Experimentally, BeS (F-43m) has a band gap of 5.5 eV. When wurtzite BeS (P63mc) is calculated with GW (G0W0@r2SCAN), the computed band gap is 5.25 eV.
We ran HSE06 hybrid DFT on cubic CuPdScY (#216) and found that its computed band gap is 0.00 eV.
When rhombohedral Al4PAs2Sb (#160) is calculated with r2SCAN meta-GGA, the computed band gap is 0.79 eV.
We ran HSE06 hybrid DFT on orthorhombic AlSc3O (#65) and found that its computed band gap is 0.00 eV.
We ran optB88-vdW on orthorhombic PtNb2Ti (#40) and found that its computed band gap is 0.00 eV.
When tetragonal Ni2ReTi3 (#123) is calculated with r2SCAN meta-GGA, the computed band gap is 0.00 eV.
Experiment gives unstrained SrO (Fm-3m) a band gap of 5.7 eV. When rock-salt SrO (uniaxial strain ε = +1.5% along [001]) is calculated with HSE06 hybrid DFT, the computed band gap is 4.72 eV.
We ran DFT (PBEsol) on cubic Zn4MoHf (#216) and found that its computed band gap is 0.00 eV.
As measured, WSSe (P3m1) has an optical gap of 1.84 eV (film, 1 layer, photoluminescence band centre). We ran HSE06+D3(BJ) on trigonal WSSe (#164) (-2.4% equibiaxial strain in (0001)) and found that its computed band gap is 1.45 eV.
We ran HSE06 hybrid DFT on AgPbTeF (P4/nmm) (at 3 GPa) and found that its computed band gap is 1.41 eV.
We ran DFT-LDA on rhombohedral Al5P3BiSb (#160) (+5.4% shear, axes [1-100] and [0001]) and found that its computed band gap is 0.00 eV.
As measured, Mg2GeO4 (spinel, Fd-3m) has an optical gap of 5.1 eV (film, spectroscopic ellipsometry). We ran r2SCAN meta-GGA on spinel Mg2GeO4 (+3% strain along the [001] axis, no transverse cell relaxation) and found that its computed band gap is 3.89 eV.
When M-type LuTaO4 (C2/c) is calculated with optB88-vdW, the computed band gap is 4.12 eV.
We ran r2SCAN meta-GGA on Ca2ThS4 (Cmmm) (-4.5% uniaxial strain along [001]) and found that its computed band gap is 2.69 eV.
We ran r2SCAN meta-GGA on cubic Nb2HfO7 (#205) and found that its computed band gap is 4.27 eV.
When tetragonal SnPdMg4 (#97) is calculated with HSE12s+SOC, the computed band gap is 0.00 eV.